First-principles data

According to r2SCAN+rVV10, In2SnO2 in P3m1 has a computed E_g of 0.00 eV.
According to DFT-r2SCAN, Ca3NbO5 in P1 has a computed E_g of 0.84 eV.
At the DFT-HSE06 level, TcO2 in P42/mnm shows a computed E_g of 0.98 eV.
At the DFT-r2SCAN level, Sc2MoO5 in P63/mmc shows a computed E_g of 0.00 eV.
At the r2SCAN+rVV10 level, MnTe2 in P-3m1 shows a computed E_g of 0.00 eV.
According to HSEsol, HgNi3SbO8 in R-3m has a computed E_g of 1.45 eV.
In experiments on ZnGa2Se4 (I-42m), the band gap is 2.44 eV (defective stannite, single crystal, 0 K, temperature-dependent optical absorption). At the DFT-HSE06 level, defect stannite zinc gallium selenide shows a computed E_g of 2.13 eV.
According to r2SCAN+rVV10, ZnRh2SnO6 in P-3m1 has a computed E_g of 1.26 eV.
According to DFT-HSE06, NaBC2O6 in I-42d has a computed E_g of 6.83 eV.
Experiment gives FeS (hexagonal troilite, P-62c) a band gap of 0.04 eV. According to r2SCAN+rVV10, NiAs-type iron(II) sulfide has a computed E_g of 0.00 eV.
At the DFT-HSE06 level, Cs2Hg2TeS2 in Amm2 shows a computed E_g of 2.79 eV.
According to DFT-PBEsol, TiV in Pm-3m has a computed E_g of 0.00 eV.